Computed values

Calculations on InTaO4 in Cmcm with DFT-PBEsol (remark: doubtful: it includes the strain energy of another functional's geometry) yield an E_f of -2.20 eV/atom. With DFT-PBEsol, we obtain for tetragonal zirconium(IV) oxide (remark: doubtful: it includes the strain energy of another functional's geometry) an E_f of -3.52 eV/atom. As measured, ZrO2 (monoclinic, P21/c) has a formation enthalpy of -1100.6 kJ/mol (298 K). Calculations on ordered Mg₀.₇₅Zn₀.₂₅O in P3m1 with MACE-MPA-0 (machine-learned potential) yield an E_f of -2.46 eV/atom. With DFT-r2SCAN, we obtain for ordered Sc₀.₆Al₀.₂In₀.₂N in Cm an E_f of -1.52 eV/atom. Calculations on PdPtSi in P-62m with LAK (remark: doubtful: it includes the strain energy of another functional's geometry) yield an E_f of -0.65 eV/atom. With DFT-r2SCAN, we obtain for GaAl3InSb5 in Cm an E_f of -0.24 eV/atom. Calculations on Ga₂NP in R3m with DFT-PBEsol yield an E_f of -0.25 eV/atom. Calculations on ordered In₀.₅Ga₀.₅P₀.₅As₀.₅ in Cm with r2SCAN+D3(BJ) (remark: doubtful: it includes the strain energy of another functional's geometry) yield an E_f of -0.37 eV/atom. With DFT-r2SCAN, we obtain for Cs₄SnS₄ in P-43m (remark: doubtful: it includes the strain energy of another functional's geometry) an E_f of -1.18 eV/atom. With DFT (LDA), we obtain for dinickel boride in I4/mcm an E_f of -0.36 eV/atom. Experimentally, it has a formation enthalpy of -63.8 kJ/mol (tetragonal, 298 K). Calculations on BiSbTe₃ in C2/m with PET-OMat-S (machine-learned potential) (remark: doubtful: it includes the strain energy of another functional's geometry) yield an E_f of -0.15 eV/atom. Calculations on AgReO4 in I41/a with DFT-r2SCAN yield an E_f of -1.34 eV/atom. Experiment gives it a formation enthalpy of -736.4 kJ/mol. With DFT-r2SCAN, we obtain for SnPt₃S₄Se₄ in P2/m (remark: doubtful: it includes the strain energy of another functional's geometry) an E_f of -0.40 eV/atom. Calculations on YTaMo₂W₂ in Imm2 with DFT-PBEsol yield an E_f of 0.10 eV/atom. Calculations on Sn₃S₄Se₂ in P-3m1 with DFT (LDA) (remark: doubtful: it includes the strain energy of another functional's geometry) yield an E_f of -0.45 eV/atom. Calculations on Nb₄CN₄ in I4/m with DFT (LDA) (remark: doubtful: it includes the strain energy of another functional's geometry) yield an E_f of -1.16 eV/atom. With RPBE, we obtain for ordered Ge₀.₅Si₀.₅O₂ in I4₁md an E_f of -1.75 eV/atom. With MACE-MPA-0 (machine-learned potential), we obtain for ordered Sn₀.₅Ge₀.₅TiO₄ in Pmmm an E_f of -2.46 eV/atom. With DFT-PBEsol, we obtain for Pd₂Ni₅IrSi₈ in Cm an E_f of -0.61 eV/atom. Calculations on SnBiSbTe₄ in R3m with DFT-r2SCAN (remark: doubtful: it includes the strain energy of another functional's geometry) yield an E_f of -0.21 eV/atom. Calculations on ordered AlAs₀.₂Sb₀.₅P₀.₃ in Pm with PET-OMAD-S (machine-learned potential) yield an E_f of -0.28 eV/atom. With MACE-MPA-0 (machine-learned potential), we obtain for ordered Mg₀.₅Cd₀.₂₅Zn₀.₂₅O in P4mm an E_f of -1.99 eV/atom. With DFT-PBEsol, we obtain for ordered Hf₀.₅Zr₀.₅In in P2₁/m an E_f of -0.15 eV/atom. Calculations on Al₄In₂P₃As₃ in Cm with SCAN (remark: doubtful: it includes the strain energy of another functional's geometry) yield an E_f of -0.55 eV/atom. With WC, we obtain for TaVN2 in P-6 (remark: doubtful: it includes the strain energy of another functional's geometry) an E_f of -1.27 eV/atom. With PBE+D3(BJ), we obtain for TaNbS2Se2 in C2/m an E_f of -0.96 eV/atom. With PET-OMat-S (machine-learned potential), we obtain for ordered W₁.₅Mo₀.₅AlN₃ in Cm an E_f of -0.55 eV/atom. With PET-MAD-S 1.6 (machine-learned potential), we obtain for TiSn₂Se₆ in C2/m (remark: doubtful: it includes the strain energy of another functional's geometry) an E_f of -0.66 eV/atom. With DFT-PBE, we obtain for TaVO5 in Pmn21 (remark: doubtful: it includes the strain energy of another functional's geometry) an E_f of -2.48 eV/atom. With optB86b-vdW, we obtain for MoSTe in P-3m1 (remark: doubtful: it includes the strain energy of another functional's geometry) an E_f of -0.58 eV/atom. Calculations on ordered Hf₀.₇₅Zr₀.₂₅N in Pm-3m with PET-OMat-S (machine-learned potential) yield an E_f of -1.81 eV/atom. With PBE+D3, we obtain for Ga₃Al₃AsSb₅ in Cm (remark: doubtful: it includes the strain energy of another functional's geometry) an E_f of -0.17 eV/atom.